{"formula": "YCuSb2", "sg": "P4/nmm", "case": "(100) surface, 4.3 Å film", "xc": "hybrid DFT (HSE06)", "remark": "doubtful: it includes the strain energy of another functional's geometry", "E_surf [J m⁻²]": 0.77}
{"formula": "SnGePbSi₅", "sg": "Cm, monoclinic", "case": "neutral vacant Sn site, 32-atom simulation cell, with respect to the elemental phases", "xc": "rev-vdW-DF2", "remark": "doubtful: it includes the strain energy of another functional's geometry", "formation energy E_f [eV]": 0.87}
{"formula": "Ba₂V₂O₇ (barium pyrovanadate)", "sg": "C2/m, monoclinic", "xc": "r²SCAN+rVV10", "theoretical electronic band gap [eV]": 3.66, "lab value": "Ba2V2O7 (P-1): band gap = 3.09 eV (powder, UV-visible absorption edge)"}
{"formula": "In7Te10", "sg": "R32", "xc": "DFT (r2SCAN)", "cell length a [Å]": 15.27, "length of lattice vector c [Å]": 19.20, "lab value": "a = 14.873, c = 18.91 Å (diffraction)"}
{"formula": "Ir₂Hf₂La", "sg": "I4/mmm, tetragonal", "case": "(1 0 0) face, 4.5 Å thin film", "xc": "DFT (r2SCAN)", "average distance from each atom to its closest neighbor [Å]": 2.599, "slab thickness between the outermost nuclei [Å]": 2.335, "shortest nearest-neighbor distance [Å]": 2.474}
{"formula": "In₃Ni₂", "sg": "P3̄m1, trigonal", "case": "Ru dopant on an In site (11-fold site), 1/18 substitution", "xc": "hybrid DFT (HSE06)", "density of states within about 0.4 eV of the Fermi energy [states/eV per atom]": 0.333}
{"formula": "Mn3Pt12Sn", "sg": "P4/mmm", "case": "neutral Pt vacancy (site 1 of 5), 32-atom cell, from the pure elements", "xc": "DFT (r2SCAN)", "remark": "doubtful: it includes the strain energy of another functional's geometry", "formation energy E_f [eV]": 1.62}
{"formula": "SnPb₃S₄", "sg": "P2₁/m, monoclinic", "case": "(0 1 0) face, 4.1 Å thin film", "xc": "hybrid DFT (HSE06)", "theoretical electronic band gap [eV]": 2.24}
{"formula": "Sn₄Cu₃AgCa₂", "sg": "P4̄m2, tetragonal", "case": "neutral Cu-on-Sn antisite (site 1 of 3), calculated in a cell of 30 atoms", "xc": "DFT-PBEsol", "density of states within about 0.4 eV of the Fermi energy [states/eV per atom]": 0.410}
{"formula": "MnY₆As₂", "sg": "P6̄2m, hexagonal", "case": "(101̄0) face, 6.7 Å thin film", "xc": "DFT-PBEsol", "remark": "doubtful", "spin polarization near the Fermi level [%]": 23.80}
{"formula": "Cu₂ZnGeSe₄ (copper zinc germanium selenide)", "sg": "Fmm2, orthorhombic", "xc": "PET-OMAD-S+D3(BJ) (machine-learned potential)", "volume per atom [Å³/atom]": 20.7, "lab value": "Cu2ZnGeSe4 (I-42m): volume = 21.73 Å³/atom (diffraction)"}
{"formula": "Y₂GeMoO₈", "sg": "I4̄, tetragonal", "case": "In dopant on a Ge site, 1/4 substitution", "xc": "mBEEF", "net spin magnetic moment per cell [Bohr magnetons]": 1, "largest atomic spin magnetic moment [Bohr magnetons]": 0.117}
{"formula": "Ba3Sr3SnGeO2", "sg": "R-3m", "xc": "DFT-PBEsol", "elastic stiffness constant C44 [GPa]": 33.27, "highest zone-center phonon frequency of the computed cell [cm⁻¹]": 323.7, "Poisson's ratio νH in the Hill approximation": 0.205, "polycrystalline longitudinal elastic wave velocity vl [km s⁻¹]": 4.141, "transverse sound velocity vt of the polycrystalline aggregate [km s⁻¹]": 2.523, "Debye temperature from elastic constants [K]": 271.8}
{"formula": "Cu3Au-type PbPt₃", "xc": "PET-OMat-S (machine-learned potential)", "GH [GPa]": 40.28, "polycrystalline Young's modulus (Hill) [GPa]": 112.2, "elastic stiffness constant C11 [GPa]": 216.1, "elastic stiffness constant C12 [GPa]": 151.5, "elastic stiffness constant C44 [GPa]": 46.73, "Poisson's ratio νH in the Hill approximation": 0.392}
{"formula": "AlGa₃As₃Sb", "sg": "R3m, rhombohedral", "xc": "SevenNet-0 (machine-learned potential)", "remark": "without LO-TO splitting", "top zone-centre optical mode [cm⁻¹]": 285}
{"formula": "Ra2PdO3", "sg": "Immm", "case": "(001) surface, 13.5 Å film", "xc": "hybrid DFT (HSE06)", "theoretical minimum vertical band gap [eV]": 2.019}
{"formula": "TaTi₂Si₆", "sg": "C222, orthorhombic", "case": "vanadium dopant on a Ta site, 1/4 substitution", "xc": "DFT-PBEsol", "substitution energy E_sub [eV]": 0.17}
{"formula": "Cd₃MgS₃Se", "sg": "Cm, monoclinic", "case": "(0 1 0) face, 6.2 Å thin film", "xc": "DFT-PBEsol", "E_vac − E_VBM [eV]": 5.92}
{"formula": "Fe2Co3Pd3", "sg": "P3m1", "xc": "DFT (r2SCAN)", "density of states within about 0.4 eV of the Fermi energy [states/eV per atom]": 0.663, "spin polarization near the Fermi level [%]": -56.13, "largest atomic spin magnetic moment [Bohr magnetons]": 3.051}
{"formula": "Ca2Mg2Cu", "case": "(11-20) film, about 8 Å thick (on the ordered crystal's own axes)", "xc": "hybrid DFT (HSE06)", "work function Φ [eV]": 3.29}
{"formula": "RuY₂Ca", "sg": "P4/mmm, tetragonal", "case": "(1 1 0) face, 12.0 Å thin film", "xc": "DFT (r2SCAN)", "average distance from each atom to its closest neighbor [Å]": 3.031, "slab thickness between the outermost nuclei [Å]": 10.68, "shortest nearest-neighbor distance [Å]": 2.717}
{"formula": "BeMgGe₂P₃Sb", "sg": "P1, triclinic", "xc": "DFT-PBEsol", "hole effective mass (harmonic mean over directions) [m0]": 0.248, "GH [GPa]": 36.58, "polycrystalline Young's modulus (Hill) [GPa]": 93.12, "highest zone-center phonon frequency of the computed cell [cm⁻¹]": 535.4, "ΔH_mix relative to Be₂Ge₂P₃Sb (C2) and Mg₂Ge₂P₃Sb (C2) [meV per atom]": 38.48, "Poisson's ratio νH in the Hill approximation": 0.273}
{"formula": "AgCuAl6", "sg": "Fm-3m", "xc": "DFT (r2SCAN)", "cell length a [Å]": 7.937}
{"formula": "L12 InPt₃", "case": "As dopant on an In site, with 6.25% arsenic", "xc": "DFT-PBEsol", "density of states within about 0.4 eV of the Fermi energy [states/eV per atom]": 0.656}